Calculated properties

Calculations on Ag2CdGeS2Se2 (Fmm2) with MS2 (remark: doubtful: it includes the strain energy of another functional's geometry) yield a formation energy of -0.3 eV/atom.
With PET-OMat-S (machine-learned potential), we obtain for Zn₁₂Mo (Im3̄) a volume of 16 Å3/atom.
Calculations on Al₈Cu₃Ti (C222) with HSE06 yield a theoretical band-gap energy of 0.0 eV.
With SevenNet-0 (machine-learned potential), we obtain for Mn₂HfP₂ (I4/mmm) a formation energy of -0.8 eV/atom.
With HSE06, we obtain for UAsS (P4/nmm) an electronic DOS in a window of about ±0.2 eV centered on the Fermi energy of 0.350 states/eV per atom, a spin polarization around the Fermi energy of 58.26 % and a maximum local spin moment of 2.461 Bohr magnetons. Experiment gives it an ordered moment of 1.24 μB (for U, 4 K, neutron powder diffraction).
Calculations on InGa3N2As2 (Cmm2) with PBEsol yield a cell parameter a of 7.159 Å, a b of 7.445 Å, a lattice parameter c of 5.251 Å, a density of 5.955 g/cm³ and an average nearest-neighbor distance of 2.149 Å.
Calculations on InZnBa (P6₃/mmc) with PET-OMAD-S (machine-learned potential) yield a volume of 29 Å3/atom.
Calculations on CdKRbO₂ (I4mm) ((001) in-plane biaxial strain of -3%) with r2SCANh yield a threshold energy for strong absorption (10 per micrometer) of 3.870 eV, a power reflection coefficient at 589 nm of 9.546 %, a real refractive index (589 nm) of 1.894, an absorption index k at 589 nm of 0.000, a real refractive index (193 nm) of 1.675 and an absorption index k at 193 nm of 1.308.
With r2SCAN, we obtain for IrMnMoGe (F4̄3m) (under uniaxial strain of +2% in the [001] direction, other dimensions fixed) (remark: doubtful) a magnetic moment of 0.5 μB per atom.
With LDA, we obtain for ZnCdSeTe (R3m) (remark: without LO-TO splitting) a top zone-centre optical mode of 202 cm-1.
Calculations on Bi₂ZnNi₉ (P4/mmm) with MS0 (remark: doubtful) yield a volume of 13 Å3/atom.
Calculations on Au₂Nb₃ (I4/mmm) with AM05 yield an electronic DOS in a window of about ±0.2 eV centered on the Fermi energy of 0.687 states/eV per atom.
With r2SCAN, we obtain for GaHfMg₂ (P4/mmm) an electronic DOS in a window of about ±0.2 eV centered on the Fermi energy of 0.385 states/eV per atom and a ⟨vF⟩ of 5.589 10⁵ m/s.
Calculations on TiSOCl6 (P-1) (-2% biaxial strain in the (001) plane) with r2SCAN+D3(BJ) yield a volume of 24 Å3/atom.
Calculations on potassium peroxide (KO) (Cmce) (uniaxial [100] strain of +0.75%) with r2SCAN yield a CBM effective mass of 1.01 m_e.
Calculations on Bi₂Ca₂SrBaO (I4mm) with r2SCAN yield a volume of 30 Å3/atom.
Calculations on zinc molybdate (ZnMoO₄) (I4₁/a) with vdW-DF-cx yield a CBM effective mass of 0.77 m_e.
With PBEsol, we obtain for RhAuO₂ (R3̄m) (+3.6% [11̄00]/[0001] shear strain) a threshold energy for strong absorption (10 per micrometer) of 1.215 eV, a power reflection coefficient at 589 nm of 39.26 %, a real refractive index (589 nm) of 3.069, an absorption index k at 589 nm of 1.911, a real refractive index (193 nm) of 1.859 and an absorption index k at 193 nm of 1.313.
With HSE06, we obtain for Sn₂PbSrO₆ (I4̄2m) ((100) in-plane biaxial strain of +1.5%) a lattice parameter c of 8.359 Å, a density of 7.693 g/cm³, an average nearest-neighbor distance of 2.175 Å, a shortest bond length from Sn to its first coordination sphere of 2.050 Å, a longest Sn–neighbour distance in the first coordination sphere of 2.090 Å and a strain along the (100) plane normal of -1.225 %.
With r2SCAN, we obtain for RuBaGeO₆ (P312) a formation energy of -1.8 eV/atom.
With rVV10, we obtain for GeWSSe₃ (Pm) a formation energy of -0.3 eV/atom.
Calculations on Zr3SiP (Cmcm) with HSE06 yield an electronic DOS in a window of about ±0.2 eV centered on the Fermi energy of 0.502 states/eV per atom.
With HSEsol, we obtain for hexagonal diamond silicon ((112̄0) in-plane biaxial strain of -3.6%, no out-of-plane cell relaxation) a theoretical minimum direct band gap of 1.403 eV. Experiment gives unstrained Si (phase not stated) a smallest direct gap of 3.4 eV (4.2 K, at Γ point).
Calculations on Sb₃Te₃O (P6₃/m) with HSE06 (remark: doubtful) yield an electronic DOS in a window of about ±0.4 eV centered on the Fermi energy of 0.245 states/eV per atom.
With PBEsol, we obtain for Fe₂CoSi (Fm3̄m) a formation energy of -0.3 eV/atom.
Calculations on C16H11IO (P1) with r2SCAN+D3(BJ) (remark: doubtful) yield a CBM effective mass of 4.90 m_e.
With SevenNet-l3i5 (machine-learned potential), we obtain for IrVTa₅Sb (Pmm2) a volume of 18 Å3/atom.
Calculations on C₄H₆N₆Se₃ (C2/c) with HSE06+D3 yield a theoretical minimum direct band gap of 2.165 eV.
With rev-vdW-DF2, we obtain for ScTlRb₂Cl₆ (P4/mmm) an electronic DOS in a window of about ±0.2 eV centered on the Fermi energy of 0.173 states/eV per atom.
Calculations on moganite (SiO2) (C2/c) (+1.6% biaxial strain in the (010) plane, other dimensions held) with BKS (force field) (remark: doubtful) yield a strain-induced change in total energy of 4.017 meV/atom and a ⟨σ∥⟩ (tension positive) of 3.270 GPa.
Calculations on tin ditelluride (SnTe₂) (P3̄m1) with MACE-MPA-0 (machine-learned potential) (remark: doubtful: it includes the strain energy of another functional's geometry) yield a formation energy of -0.1 eV/atom.
With r2SCAN, we obtain for AlRh₃Pt (Imm2) (remark: without LO-TO splitting) a top zone-centre optical mode of 268 cm-1.